GGA-PBEsol run on Sr2NiAl2Ga (P-6m2), on the lattice of Sr2PdAl2Ga finished: D(E) averaged from about 0.2 eV below to about 0.2 eV above E_F = 0.730 states/eV per atom
HSE run on LaYCuZn (F-43m) finished: incompressibility = 56 GPa
HSE run on Cs4Na2Li2TeSe3 (Fmm2), under 4.5 GPa finished: largest Se–ligand distance in the first coordination shell = 2.747 Å, ΔV/V_0 = -15.40 %
DD-RSH-CAM run on GaAlN2 (R-3m), under 4 GPa finished: calculated band-gap energy = 4.47 eV
GGA-PBEsol run on CoCuIn3 (P3m1) finished: bulk resistivity at room temperature = 10.6 μΩ·cm
DD-RSH-CAM run on K2CdSnS4 (C2) finished: calculated band-gap energy = 3.81 eV; vs experimental value: K2CdSnS4 (monoclinic): band gap 2.2 eV
r²SCAN run on Mg2Cd2HgTe5 (Imm2), +0.8% biaxial strain parallel to (100) finished: calculated minimum direct energy gap = 1.382 eV
GGA-PBEsol run on MgGa5 (R32) finished: atomic volume = 18.0 Å^3/atom
GFN1-xTB (tight binding) run on InGa2AlAs4 (P3m1) (remark: without LO-TO splitting) finished: highest phonon wavenumber at q = 0 (without LO–TO splitting) = 335 1/cm
TPSS run on ε-FeSi (P213) finished: calculated minimum direct energy gap = 0.231 eV; vs experimental value: smallest direct gap 0.07 eV (cubic FeSi (B20), single crystal, 7 K, spectroscopic ellipsometry)
r²SCAN run on In7P6Sb (R3m) finished: lattice parameter a = 4.238 Å, unit-cell edge length c = 72.92 Å, ρ = 4.881 g/cm3, avg. NN distance r_NN = 2.573 Å, distance from phosphorus to the closest atom in its first coordination shell = 2.541 Å, largest P–ligand distance in the first coordination shell = 2.581 Å
PET-OMat-S (machine-learned potential) run on Cu4SnPbS6 (Cm) finished: atomic volume = 21.0 Å^3/atom
HSEsol run on NiRhAl2 (I-4m2) (remark: without LO-TO splitting) finished: highest phonon wavenumber at q = 0 (without LO–TO splitting) = 371 1/cm
PBEsol+D3(BJ) run on Al3B2As5 (Imm2), constrained to the Al3B2P5 lattice (remark: doubtful: the gap is so narrow that the bands may be crossed or inverted) finished: calculated band-gap energy = 0.04 eV
PET-MAD-S 1.6 (machine-learned potential) run on SrAg2Ga2 (I4/mmm) (remark: doubtful: it relaxed to a cell whose proportions differ from the given one's by over 8%) finished: lowest optical phonon frequency at Γ (imaginary shown as negative) = 60.47 1/cm
GGA-PBEsol run on BaYNO (P4/mmm) finished: atomic volume = 17.6 Å^3/atom